First-principles data

compound; symmetry; experiment; method; formation energy [eV per atom]
Ca4S3F2; R-3m; -; r²SCAN; -3.03
tetragonal LaNi2Sb2; P4/nmm, #129; -; r²SCAN; -0.74
monoclinic Ag2CdGa2S5; P2_1, #4; -; r²SCAN; -0.66
LiBr·H2O; Amm2; LiBr(H2O) (phase not stated): formation enthalpy -662.3 kJ/mol (298.15 K); r²SCAN; -1.29
ZrIrSi; Pnma; -; r²SCAN; -1.20
ZnGa2Br4; Fddd; -; r²SCAN+D4; -0.69
RhSbS; Pmn21; -; r²SCAN+rVV10; -0.66
orthorhombic CeRh; Cmcm, #63; -; GGA-PBE; -0.75
monoclinic Na9(N3)Cl8; C2/m, #12; -; r²SCAN; -1.67
monoclinic Hf2Mo3C4; C2/m, #12; -; GGA-PBEsol; -0.50
Al4GeAs2I2; I-4m2; -; r²SCAN+rVV10; -0.40
tetragonal Sr2FeO4; I4/mmm, #139; -; r²SCAN; -2.53
hexagonal Ce2Os2I; P-6m2, #187; -; r²SCAN; -0.64
ThAl2; P6/mmm; formation enthalpy -140 kJ/mol (298 K, direct synthesis calorimetry); r²SCAN+rVV10; -0.49
Al2TeS2; Cmc21; -; r²SCAN+rVV10; -0.97
Lu2Co3Si5; P4/mnc; -; GGA-PBEsol; -0.81